Simulation summary

compound, space group, functional, remark, result, observed
L12 FePd3, Pm-3m, MACE-MPA-0 (machine-learned potential), -, polycrystalline shear modulus in the Voigt-Reuss-Hill approximation 80.30 GPa; Hill Young's modulus EH 208.4 GPa; elastic constant C11 237.5 GPa; elastic constant C12 138.3 GPa; elastic constant C44 110.9 GPa; ν_VRH 0.297, "C11 = 206 GPa (L12 ordered (Cu3Au type), 80 K), C44 = 90 GPa (L12 ordered (Cu3Au type), 80 K)"
VGeSi, I4mm, PET-OMat-S (machine-learned potential), -, polycrystalline shear modulus in the Voigt-Reuss-Hill approximation 102.2 GPa; Hill Young's modulus EH 249.8 GPa; elastic constant C11 221.7 GPa; elastic constant C12 151.3 GPa; elastic constant C13 85.21 GPa; elastic constant C33 264.1 GPa, -
Ge3Bi2Se3Te3, C2/m, SevenNet-l3i5 (machine-learned potential), -, "polycrystalline shear modulus in the Voigt-Reuss-Hill approximation 19.37 GPa; Hill Young's modulus EH 50.46 GPa; ν_VRH 0.303; speed of sound (longitudinal, polycrystalline) 3.239 km/s; speed of sound (shear waves, polycrystal) 1.722 km/s; θD from elastic constants 186.4 K", -
InAlAsSb, R3m, PET-MAD-S 1.6 (machine-learned potential), -, polycrystalline shear modulus in the Voigt-Reuss-Hill approximation 24.96 GPa; Hill Young's modulus EH 64.59 GPa; elastic constant C11 91.77 GPa; elastic constant C12 35.77 GPa; elastic constant C13 28.89 GPa; elastic constant C33 99.54 GPa, -
Mg2SnGeO6, R3, SevenNet-0 (machine-learned potential), -, polycrystalline shear modulus in the Voigt-Reuss-Hill approximation 71.61 GPa; Hill Young's modulus EH 185.2 GPa; elastic constant C11 285.5 GPa; elastic constant C12 125.3 GPa; elastic constant C13 80.72 GPa; elastic constant C33 220.1 GPa, -
SnGe4SiN8, R3m, PET-OMAD-S (machine-learned potential), -, polycrystalline shear modulus in the Voigt-Reuss-Hill approximation 156.2 GPa; Hill Young's modulus EH 382.6 GPa; elastic constant C11 480.8 GPa; elastic constant C12 141.3 GPa; elastic constant C13 71.05 GPa; elastic constant C33 555.7 GPa, -
Sc2Ti2O7, Fd-3m, MACE-MPA-0 (machine-learned potential), -, polycrystalline shear modulus in the Voigt-Reuss-Hill approximation 96.86 GPa; Hill Young's modulus EH 248.7 GPa; elastic constant C11 367.5 GPa; elastic constant C12 104.1 GPa; elastic constant C44 78.71 GPa; ν_VRH 0.284, -
R8 Si, R-3, EDIP (force field), doubtful: it relaxed to a cell whose proportions differ from the given one's by over 8%, "polycrystalline shear modulus in the Voigt-Reuss-Hill approximation 12.34 GPa; Hill Young's modulus EH 35.58 GPa; energy difference ΔE relative to the diamond-type (A4) structure 272.3 meV atom⁻¹; ν_VRH 0.442; Vickers hardness HV from an empirical formula 1.864 GPa; speed of sound (longitudinal, polycrystalline) 6.837 km/s", "Si (Fd-3m): shear modulus = 67 GPa (polycrystal, 298 K), Young's modulus = 161 GPa (polycrystal, polysilicon), Poisson's ratio = 0.22 (298 K), longitudinal speed of sound = 8430 m/s; Si (amorphous): Knoop hardness = 1183 kgf/mm²"